Computed values

| formula | space group | case | theory | remark | result | experiment |
|---|---|---|---|---|---|---|
| Sc4C2SbP | P-6m2, hexagonal | neutral antimony-on-phosphorus antisite defect, 32-atom host supercell, chemical potentials taken from the elemental phases | DFT (PBEsol) | - | formation energy 1.09 eV | - |
| Zr8C5N3 | R-3m, rhombohedral | sulfur-on-carbon substitution (site 2 of 3), substituted fraction x = 1/10 | DFT (r2SCAN) | - | density of states within about 0.4 eV of the Fermi level 0.253 states/eV per atom | - |
| Ge3SSeTe | P1, triclinic | neutral tellurium vacancy defect (site 2 of 2), 36-atom host supercell, chemical potentials taken from the elemental phases | PET-MAD-S 1.6 (machine-learned potential) | - | formation energy 1.36 eV | - |
| Ra2TlTaO6 | Fm-3m, cubic | - | HSE12s | - | computed smallest direct gap 4.235 eV | - |
| Rh5Pt4 | I4/mmm | (001) surface, 3.8 Å film | hybrid DFT (HSE06) | - | work function 5.58 eV | - |
| LaPd4Se2 | P42/mnm | S substituting for Se, 1 in 8 | DFT (r2SCAN) | - | density of states within about 0.4 eV of the Fermi level 0.465 states/eV per atom | - |
| BaLaGe2 | Cmcm, orthorhombic | - | hybrid DFT (HSE06) | - | volume 30.2 Å³ per atom | - |
| ordered Zn1.5Cd0.5TaN3 | C2, monoclinic | - | PBEsol+U | doubtful: it includes the strain energy of another functional's geometry | energy of mixing from Cd2TaN3 and Zn2TaN3 in the C2/m structure -33.50 meV/atom | - |
| Zr4GaAl | P4/mcc | - | SCAN+rVV10 | - | density of states within about 0.4 eV of the Fermi level 1.087 states/eV per atom | - |
| GaAl2PSb2 | P1, triclinic | germanium-on-antimony substitution (site 2 of 4), substituted fraction x = 1/8 | DFT (r2SCAN) | - | lattice constant a 4.118 Å; lattice constant b 7.245 Å; lattice constant c 11.06 Å; mean distance from the doped site to its 4 nearest neighbours 2.463 Å; change in volume per atom -2.104 % | - |
| ordered CuGa0.5Al0.5SSe | C2, monoclinic | silver-on-copper substitution (site 2 of 2), substituted fraction x = 1/10 | DFT (r2SCAN) | - | lattice constant a 7.759 Å; lattice constant b 10.81 Å; lattice constant c 5.464 Å; mean distance from the doped site to its 4 nearest neighbours 2.553 Å; change in volume per atom 1.395 % | - |
| ordered Mg2RhSn0.5Ge0.5 | P-6m2, hexagonal | (11-20) surface plane, thickness t = 8.8 Å | hybrid DFT (HSE06) | doubtful: it includes the strain energy of another functional's geometry | surface energy 1.08 J/m² | - |
| SnGe13 | P1, triclinic | antimony-on-germanium substitution (site 12 of 13), substituted fraction x = 1/26 | HISS | - | density of states within about 0.4 eV of the Fermi level 0.180 states/eV per atom | - |
| ZrNb3Al2C2 | P3m1 | - | PET-OMAD-S (machine-learned potential) | without LO-TO splitting | highest zone-center phonon frequency 644 cm⁻¹ | - |
| lithium gallate | I-42d, tetragonal | - | HSEsol | - | computed widest gap near the Fermi level 4.968 eV; computed gap between filled and empty levels 4.968 eV | LiGaO2 (Pna21): band gap 5.6 eV (powder, optical band gap) |
| Ta2N | P-31m | Cr substituting for Ta, 1 in 18 | DFT (r2SCAN) | - | lattice constant a 5.270 Å; lattice constant c 4.918 Å; mean distance from the doped site to its 3 nearest neighbours 2.089 Å; change in volume per atom -0.972 % | - |
| ordered YP0.8Sb0.2 | R-3m, rhombohedral | (11-20) surface plane, thickness t = 8.0 Å | BEEF-vdW | doubtful: it includes the strain energy of another functional's geometry | surface energy 1.36 J/m² | - |
| Sr3Mg9Zn2 | Immm | neutral Mg-on-Zn antisite, 42-atom cell, from the pure elements | vdW-DF3-opt1 | doubtful: it includes the strain energy of another functional's geometry | formation energy 0.20 eV | - |
| MgAu14Al | P4/mmm, tetragonal | copper-on-gold substitution (site 4 of 5), substituted fraction x = 1/28 | GAM | - | density of states within about 0.4 eV of the Fermi level 0.319 states/eV per atom | - |
| W2MoSiC4 | P3m1 | neutral C vacancy (next to 3 Mo and 1 W), 32-atom cell, from the pure elements | DFT (PBEsol) | - | formation energy 0.17 eV | - |
| MnNiSe3 | R-3, rhombohedral | - | hybrid DFT (HSE06) | doubtful | largest spin moment on one atom 3.529 μB | - |
| Ga2SiSe | I-42d, tetragonal | (110) surface plane, thickness t = 10.0 Å | DFT (PBEsol) | - | electron affinity 4.33 eV | - |
| Ti5Co6Cu | Immm | (001) surface, 12.1 Å film | DFT (PBEsol) | - | work function 4.52 eV | - |
| PtB | Fmmm | - | MACE-MPA-0 (machine-learned potential) | - | volume 13.8 Å³ per atom | PtB (P63/mmc): volume 9.91 Å³/atom (diffraction) |
| Mg2MnIr5B2 | P4/mbm, tetragonal | - | DFT (r2SCAN) | not the ground state | lattice constant a 9.414 Å; lattice constant c 2.920 Å | - |
| La2Au4Ga3Sb | P-4m2 | neutral Ga-on-Au antisite (site 2 of 3), 30-atom cell | HSEsol | - | density of states within about 0.4 eV of the Fermi level 0.356 states/eV per atom | - |
| ordered Hg0.5Zn0.5S | Pmc2_1, orthorhombic | (010) surface plane, thickness t = 13.8 Å | r²SCAN+D3(BJ)-ATM | - | electron affinity 4.52 eV | - |
| cobalt distannide | I4/mcm, tetragonal | - | PET-OMat-S (machine-learned potential) | - | volume 18.6 Å³ per atom | volume 18.42 Å³/atom (diffraction) |
| Pd5Ni | P4/mmm, tetragonal | (110) surface plane, thickness t = 7.7 Å | hybrid DFT (HSE06) | - | net magnetic moment 0.50 μB per atom | - |
| Hf2CSb | P63/mmc | - | DFT (PBEsol) | - | volume 16.9 Å³ per atom | - |
| W4Mo5 | I4/mmm, tetragonal | - | TPSS | - | density of states within about 0.4 eV of the Fermi level 0.587 states/eV per atom | - |
| Y2RhSi2 | C2/m, monoclinic | - | hybrid DFT (HSE06) | - | density of states within about 0.4 eV of the Fermi level 0.476 states/eV per atom | - |